PtNi3In4 in R3, #146
functional: GGA-PBE
mass per unit volume: 10.23 g/cc
mean distance to the closest neighbouring atom: 2.666 Å
a-axis lattice constant: 7.376 Å
unit-cell parameter c: 8.579 Å
average distance from the In site to its 13 nearest neighbors: 2.955 Å

TlSe-type InGaSe2, biaxial ε_∥ = -4.5%, (100) plane
functional: PET-OMAD-S (machine-learned potential)
energy relative to the unstrained structure: 23.90 meV per atom
mean biaxial stress (tension positive): -3.672 GPa

SrEu2Cd8Sn3 in Pnnm, #58
functional: PBE+U
magnetic moment per atom: 0.00 μB/atom

In3GaSe2S2 in P3m1, +3% biaxial strain in the (0001) plane
functional: HSE06@PBE
remark: doubtful: the step to a band edge, which was taken from another method's bands, may not hold here
computed band gap: 0.00 eV

Ga2AlSb3 in P3m1, #156
functional: GGA-PBEsol
elastic stiffness constant C33: 104.3 GPa
elastic stiffness constant C44: 26.60 GPa

2H-GaS
functional: GW (G₀W₀@PBE)
computed minimum direct band gap: 2.780 eV
experiment: smallest direct gap 3.05 eV

CdMnS2 in C2/m, #12, biaxial ε_∥ = +3%, (001) plane
functional: PET-OMat-S (machine-learned potential)
volume per atom: 20.1 Å³/atom

LuSc2AlN4 in I-4m2, #119
functional: GGA-PBE
computed minimum direct band gap: 0.294 eV

WMoIr2O8 in Pmmm
functional: GGA-PBE
heat of formation: -1.35 eV per atom

AlGa2SbAs2 in P3m1, #156, biaxial ε_∥ = +1%, (10-10) plane
functional: PET-MAD-S 1.6 (machine-learned potential)
volume per atom: 25.2 Å³/atom

CaCu5 in P6/mmm, #191
functional: GGA-PBE
DOS near E_F (about ±0.2 eV): 0.428 states/eV per atom

GaAl3As4 in P-3m1, -1.2% biaxial strain in the (11-20) plane
functional: GGA-PBEsol
DOS near E_F (about ±0.2 eV): 0.291 states/eV per atom
energy relative to the unstrained structure: 2.166 meV per atom
mean biaxial stress (tension positive): -1.577 GPa